Calculated properties

Formula  Space group  Method  Remark  Formation energy [eV/atom]  lab value
WSSe  Pnma, #62  rVV10  -  -0.68  -
USi2  I41/amd  r2SCAN+SOC  -  -0.36  formation enthalpy -131 kJ/mol (direct-reaction calorimetry)
Hf3Ti3Ge2Si  P-62m, #189  GGA-PBEsol  -  -0.79  -
Zr3Ta2C5  C2/m, #12  r2SCAN+SOC  doubtful: it includes the strain energy of another functional's geometry  -0.97  -
ordered Sc0.5Al0.5N  Pmc21, #26  r²SCAN  doubtful: it relaxed to a cell whose proportions differ from the given one's by over 8%  -1.75  -
Cu4MoSO10  Cm, #8  vdW-DF-C09  doubtful: it includes the strain energy of another functional's geometry  -1.15  -
CsAuH3  I4/mmm  HSE  -  -0.21  -
Fr2TaCl6  Fm-3m, #225  GGA-PBEsol  -  -1.70  -
Ba2PtAl  R3m, #160  WC  doubtful: it relaxed to a cell whose proportions differ from the given one's by over 8%  -0.61  -
V5PtC2  Immm, #71  r²SCAN  -  -0.53  -
ordered In0.25Al0.25Ga0.5P0.5Sb0.5  P1, #1  r²SCAN  -  -0.35  -
MgSiO3  Cm, #8  GGA-PBEsol  -  -2.59  MgSiO3 (I): formation enthalpy -1548.9 kJ/mol (298.15 K, HF solution calorimetry)